We ran r2SCAN on Na2Sr(O2)2 [I-42d] and found that its average volume per atom is 15 Å³/atom. We ran r2SCAN on KNa2N [Fm-3m] and found that its average volume per atom is 16 Å³/atom. We ran PBE on NaYBr4 [P2/m] and found that its average volume per atom is 48 Å³/atom. We ran r²SCAN+U+rVV10 on Cs2AgFeCl6 [Fm-3m] and found that its average volume per atom is 26 Å³/atom. When Cs3PO4 [I-42m] is calculated with r2SCAN, the average volume per atom is 23 Å³/atom. We ran PBE on CsGaCl4 [Ccce] and found that its average volume per atom is 39 Å³/atom. When CsGaCl4 (Pnma) is measured, the volume is 32.73 Å³/atom (diffraction). We ran r²SCAN+rVV10 on KBiO2 [R-3m] and found that its average volume per atom is 17 Å³/atom. In experiments on KBiO2 (C2/c), the volume is 18.92 Å³/atom (diffraction). When CuNi(TeO3)2 [P21/m] is calculated with r2SCAN, the average volume per atom is 12 Å³/atom. We ran r2SCAN on Sr3Al2Si3 [P-62m] and found that its average volume per atom is 27 Å³/atom. When Ca5CdPb3 [P-62m] (no spin) is calculated with r2SCAN, the average volume per atom is 30 Å³/atom. We ran r²SCAN+rVV10 on LuTaO4 [I4_1/a] and found that its average volume per atom is 12 Å³/atom. As measured, LuTaO4 (P2/c) has a volume of 11.92 Å³/atom (diffraction). We ran r2SCAN on LaCo2B2C [I4/mmm] and found that its average volume per atom is 12 Å³/atom. We ran r2SCAN on LuMn5Bi6 [C2/m] and found that its average volume per atom is 26 Å³/atom. We ran r²SCAN+U on CoVO4 [Cmcm] and found that its average volume per atom is 11 Å³/atom. When LuRu4B4 [P4_2/nmc] is calculated with PBE, the average volume per atom is 12 Å³/atom. Experimentally, LuRu4B4 (I41/acd) has a volume of 11.43 Å³/atom (diffraction). When beta-Ta2H [C222] is calculated with r2SCAN, the average volume per atom is 13 Å³/atom.